We ran r²SCAN+rVV10 on VRh (space group P2/m, monoclinic) and found that its volume is 13.3 A^3/atom. Experiment gives VRh (P4/mmm) a volume of 13.58 Å³/atom (diffraction).
We ran DFT (r2SCAN) on Sc2TiSnN (space group P4/mmm) and found that its volume is 16.6 A^3/atom.
When CdRhPdZn (space group F$\bar{4}$3m, cubic) is calculated with hybrid DFT (HSE06), the volume is 15.2 A^3/atom.
We ran PET-OMat-S+D3(BJ) (machine-learned potential) on Ba$_{3}$HfZrTiO$_{9}$ (space group P3m1, trigonal) (+1% (0001) biaxial strain) and found that its volume is 14.3 A^3/atom.
When Cd2Hg2SeS2Te (space group Pm) is calculated with DFT (r2SCAN), the volume is 28.8 A^3/atom.
When AuCuGa$_{2}$O$_{4}$ (space group P$\bar{6}$m2, hexagonal) is calculated with DFT (PBEsol), the volume is 11.5 A^3/atom.
We ran hybrid DFT (HSE06) on TaPt$_{4}$ (space group I4/m, tetragonal) and found that its volume is 15.5 A^3/atom.
When MgLa2Al (space group P4/mmm) is calculated with DFT (LDA), the volume is 27.2 A^3/atom.